Simulation summary

auric chloride (P2₁/c) / MS2 / lattice constant a 6.860 Å / lattice constant b 11.350 Å / lattice constant c 6.675 Å / cell angle β 114.35 degrees; vs lab value: a = 6.57, b = 11.04, c = 6.44 Å (X-ray cell quoted from Acta Cryst. 11, on the paper's own axes)
Sr₄V₂O₄(Se₂O₅)(SeO₃)₄ (Fdd2) / r2SCANh / calculated band gap 3.88 eV; vs lab value: band gap 2.66 eV (powder, UV-vis diffuse reflectance)
caesium iodate (R3m) / optB88-vdW / volume 20.2 Å³/atom; vs lab value: volume 20.37 Å³/atom (296 K, diffraction)
strontium gallium sulfide (Fddd) / r2SCAN-L / volume 23.6 Å³/atom
strontium magnesium tetrafluoride (P2₁) / revPBE / formation energy -3.58 eV/atom
dimorphite (As4S3) (Pnma) / vdW-DF-cx / elastic constant C33 13.8 GPa / elastic constant C44 8.6 GPa / elastic constant C66 7.5 GPa
calcium zinc oxysulfide (P6₃mc) / vdW-DF3-opt2 / formation energy -2.02 eV/atom
antifluorite diberyllium carbide / vdW-DF-cx / isotropic shear modulus 231 GPa / isotropic Young's modulus 499 GPa / isotropic Poisson's ratio 0.0792 / elastic constant C11 567 GPa / elastic constant C12 12.7 GPa / elastic constant C13 12.7 GPa; vs lab value: Young's modulus 350 GPa (cubic, 293 K), Poisson's ratio 0.1
indium orthovanadate (Cmcm) / vdW-DF3-opt2 / calculated least direct gap 3.03 eV
cubic perovskite thallium manganese trichloride / r2SCAN+rVV10 / elastic constant C33 74.1 GPa / elastic constant C44 19.0 GPa / elastic constant C66 19.0 GPa
alpha-manganous sulfate / RPBE / calculated band gap 2.70 eV
potassium ytterbium double tungstate (C2/c) / r2SCAN+D3 / formation energy -2.70 eV/atom
L12 CrPt3 (Pm-3m) / LAK (remark: in its own antiferromagnetic order) / net magnetic moment 0.00 μB/atom; vs lab value: saturation moment per atom 0.545 μB (Cu3Au type, 0 K, ordered state)
zeta-Fe2N-type vanadium hemicarbide / HSEsol / Debye temperature 741 K; vs lab value: V2C (phase not stated): Debye temperature 490 K (calorimetric, low-temperature specific heat)
Ba2ZnSi2O7 (C2/c) / LDA / volume 14.2 Å³/atom; vs lab value: volume 14.81 Å³/atom (293 K, diffraction)
bismuth zinc oxyborate (Pba2) / SCAN / formation energy -1.88 eV/atom